Simulation summary

compound	space group	method	formation energy [eV/atom]	observed
Ba3BN3	Pmma, No. 51	r2SCAN	-1.01	-
L12 Ni3Mn	Pm-3m, No. 221	r2SCAN	-0.20	-
Cu21OTe16	Pm, No. 6	r2SCAN	-0.07	-
Cu4Sn3 intermetallic	R-3m, No. 166	r2SCAN	0.16	-
MoF4	Fdd2	r2SCAN+U	-2.67	-
Nd2B3C2	Cmmm	r2SCAN	-0.50	-
Nb3As2Te2	R3m, No. 160	optB86b-vdW	-0.58	-
Ca2Na5SF2	P-3m1, No. 164	r2SCAN	-1.68	-
MgSiN2	P41212, No. 92	r2SCAN+rVV10	-1.39	-
ruthenium tantalum telluride (RuTa4Te4)	Ibam, No. 72	vdW-DF3-opt2	-0.27	-
barium aluminum antimonide (Ba3Al2Sb4)	Pnnm, No. 58	r2SCAN	-0.92	-
barium palladium antimonide (BaPd2Sb2)	P4/nmm, No. 129	r2SCAN	-0.87	-
CdI2O6	P21, No. 4	r2SCAN+rVV10	-0.64	-
Ti3CN2	Immm, No. 71	r2SCAN	-1.66	-
Zn2Ni3O8	R-3m	r2SCAN+U	-0.92	-
radium gold tin sulfide (RaAu2SnS4)	I222, No. 23	r2SCAN	-0.87	-
BaCa2MgCd5AsP5	Cm	r2SCAN	-0.79	-
beta-Mg2Si	-	r2SCAN	-0.20	formation enthalpy -67 kJ/mol
Co4Al2O9	P-3c1	r2SCAN	-1.97	-
BaLaMoTcO6	Pc	r2SCAN+U	-2.71	-
ZnTlKSiTe4	I222, No. 23	HSE06	-0.54	-
Ge3Te2Se	P-3m1, No. 164	r2SCAN+rVV10	-0.06	-
cesium copper cadmium sulfide (Cs4Cu2Cd5S8)	C2, No. 5	r2SCAN	-0.96	-
titanium iron silicide (Ti7Fe17Si8)	Fm-3m, No. 225	r2SCAN	-0.46	-